[AM05] LaNi (space group P6_3/mmc, #194): DOS within ~0.4 eV of EF = 0.945 states/eV per atom
[HSE] isoferroplatinum (FePt3) (remark: not the ground state): DOS within ~0.4 eV of EF = 0.363 states/eV per atom, spin polarization near the Fermi level = -16.61 %, highest spin moment of any atom = 3.830 Bohr magnetons; vs observed: ordered moment = 3.3 μB (for Fe, neutron diffraction)
[LDA] Al2CdTi (space group P4/mmm, #123): DOS within ~0.4 eV of EF = 0.398 states/eV per atom
[r²SCAN] C2CrHfN2Ti2 (space group Cm, #8), 4 + 4 superlattice: DOS within ~0.4 eV of EF = 0.231 states/eV per atom, spin polarization near the Fermi level = -10.26 %, highest spin moment of any atom = 2.430 Bohr magnetons
[WC] BaCaAg4Ge4 (space group P4/mmm), 1 + 1 superlattice: DOS within ~0.4 eV of EF = 0.350 states/eV per atom
[r²SCAN] AlHfZr (space group Amm2, #38), 1 + 1 superlattice: DOS within ~0.4 eV of EF = 0.791 states/eV per atom
[GGA-PBEsol] AgAu (space group P4/nmm), 2 + 2 superlattice: DOS within ~0.4 eV of EF = 0.276 states/eV per atom
[r²SCAN] Sr2Pt4SnGeSi2 (space group P-4m2), 1 + 1 superlattice (remark: doubtful: the cells may differ in a second way, such as a distortion that only some of them made, so their differences needn't come from the stated change): DOS within ~0.4 eV of EF = 0.426 states/eV per atom
[TM] ordered Mg0.5Zn1.5CoSn (space group P3m1, #156): DOS within ~0.4 eV of EF = 0.494 states/eV per atom
[WC] FeCoPt2Ni2 (space group P-6m2), 1 + 1 superlattice: DOS within ~0.4 eV of EF = 0.977 states/eV per atom, spin polarization near the Fermi level = -56.77 %, highest spin moment of any atom = 2.843 Bohr magnetons, orbital magnetic moment μL of the most magnetic species = 0.059 Bohr magnetons
[r²SCAN] CrMnV (space group Cmmm, #65), 1 + 1 superlattice: DOS within ~0.4 eV of EF = 0.766 states/eV per atom
[SG4] PtSnZr2 (space group Amm2, #38), 1 + 1 superlattice: DOS within ~0.4 eV of EF = 0.930 states/eV per atom
[GGA-PBEsol] CaYSeS (space group P4/mmm), 3 + 3 superlattice: DOS within ~0.4 eV of EF = 0.300 states/eV per atom
[LDA] CoTaTi (space group Fmmm, #69): DOS within ~0.4 eV of EF = 1.205 states/eV per atom
[r²SCAN] ordered LaZn0.5Cd0.5Si (space group Pc, #7), 2 + 2 superlattice: DOS within ~0.4 eV of EF = 0.556 states/eV per atom
[GGA-PBEsol] ordered Ti3Sn0.5Ge0.5N (space group Amm2, #38), 1 + 1 superlattice: DOS within ~0.4 eV of EF = 0.614 states/eV per atom, GH = 84.16 GPa, Hill Young's modulus EH = 215.4 GPa, highest Gamma-point phonon wavenumber of the calculated cell = 592.7 1/cm, νH = 0.280, vL (polycrystal) = 6.730 km/s
[LAK] NiTi2 (space group I4/mmm, #139): DOS within ~0.4 eV of EF = 0.789 states/eV per atom
[HSE] CoFe3 (space group Pmmn, #59) (remark: doubtful: it relaxed to a cell whose proportions differ from the given one's by over 8%): DOS within ~0.4 eV of EF = 0.415 states/eV per atom, spin polarization near the Fermi level = -45.55 %, highest spin moment of any atom = 3.162 Bohr magnetons
[r²SCAN] AuCuLa2Pt2Zn4 (space group P-4m2, #115), 1 + 1 superlattice: DOS within ~0.4 eV of EF = 0.527 states/eV per atom
[MVS] NbPd (space group P4/nmm): DOS within ~0.4 eV of EF = 0.786 states/eV per atom
[HSE] YSn (space group Cmcm): DOS within ~0.4 eV of EF = 0.437 states/eV per atom
[GGA-PBEsol] ordered Mo3Mg0.5Cd0.5 (space group Pm-3, #200), 1 + 1 superlattice (remark: doubtful: the average over energy may be far from the value at the Fermi level itself, and can even change the other way): DOS within ~0.4 eV of EF = 0.622 states/eV per atom
[r²SCAN] Al2CuRu2 (space group P2/c, #13), 2 + 2 superlattice: DOS within ~0.4 eV of EF = 0.610 states/eV per atom
[MS2] RhAl2Cu2 (space group P4/n), 2 + 2 superlattice: DOS within ~0.4 eV of EF = 0.375 states/eV per atom
[LDA] Co2FeNiZr8 (space group P422, #89), 1 + 1 superlattice: DOS within ~0.4 eV of EF = 1.187 states/eV per atom
[r2SCAN+rVV10] δ′-niobium(III) nitride: DOS within ~0.4 eV of EF = 0.193 states/eV per atom
[WC] Nb2Ti2MoWCo2 (space group P4mm), 1 + 1 superlattice: DOS within ~0.4 eV of EF = 0.927 states/eV per atom
[GGA-PBEsol] CCuInTb2 (space group P4/mmm, #123): DOS within ~0.4 eV of EF = 2.990 states/eV per atom, spin polarization near the Fermi level = -77.06 %, highest spin moment of any atom = 5.918 Bohr magnetons
[HSE] AlPd2Sn (space group P2_1/c, #14), 2 + 2 superlattice: DOS within ~0.4 eV of EF = 0.229 states/eV per atom
[HSE] CHf6N (space group P312, #149): DOS within ~0.4 eV of EF = 0.426 states/eV per atom
[LDA] A15 InNb3: DOS within ~0.4 eV of EF = 1.370 states/eV per atom
[GGA-PBEsol] AlCoNiTa (space group P3m1, #156), 3 + 3 superlattice: DOS within ~0.4 eV of EF = 0.643 states/eV per atom, spin polarization near the Fermi level = -3.18 %, GH = 74.56 GPa, Hill Young's modulus EH = 200.3 GPa, highest spin moment of any atom = 0.907 Bohr magnetons, νH = 0.343